DFT results

SnSi₃ (tin silicide) (space group P-4m2) / PBEsol (remark: without LO-TO splitting) / highest zone-center phonon: 453 cm-1
LiSbSe₂ (space group Cm) / PBEsol (remark: without LO-TO splitting) / highest zone-center phonon: 210 cm-1
Si₃N₂O₃ (space group Cmc2₁) / MACE-MPA-0 (machine-learned potential) (remark: without LO-TO splitting) / highest zone-center phonon: 1007 cm-1
NbP (niobium phosphide) (space group I4₁md), uniaxially strained by -3% along [110] / WC (remark: without LO-TO splitting) / highest zone-center phonon: 403 cm-1 [measured: unstrained NbP (I41md): highest zone-centre phonon = 391 cm⁻¹ (single crystal, Raman at room temperature)]
InAuO (indium gold oxide) (space group P4₂22) / MACE-MPA-0 (machine-learned potential) (remark: without LO-TO splitting) / highest zone-center phonon: 518 cm-1
Li₂O (lithium oxide) (space group Pn-3m) / PBEsol (remark: without LO-TO splitting) / highest zone-center phonon: 746 cm-1 [measured: Li2O (antifluorite, Fm-3m): highest zone-centre phonon = 520 cm⁻¹ (powder, Raman spectroscopy)]
Si₂GeSn (space group P-4m2), -1.2% biaxial strain parallel to (001) / PBE (remark: without LO-TO splitting) / highest zone-center phonon: 373 cm-1
intermetallic YPtBi (space group F-43m) / PET-MAD-S 1.6+D3(BJ) (machine-learned potential) (remark: without LO-TO splitting) / highest zone-center phonon: 162 cm-1
BaAl₂B₂O₇ (space group R32), ε_biax = +3% in the (0001) plane, all other strains zero / PBEsol (remark: without LO-TO splitting) / highest zone-center phonon: 1217 cm-1
intermetallic SrMg (space group Pm-3m), under 2 GPa / PBE (remark: without LO-TO splitting) / highest zone-center phonon: 185 cm-1
Hg7S6Se (space group R3m) / Stillinger-Weber (force field) (remark: without LO-TO splitting) / highest zone-center phonon: 347 cm-1
BaHg₂As₂ (barium mercury arsenide) (space group I4/mmm) / PET-OMAD-S (machine-learned potential) (remark: without LO-TO splitting) / highest zone-center phonon: 115 cm-1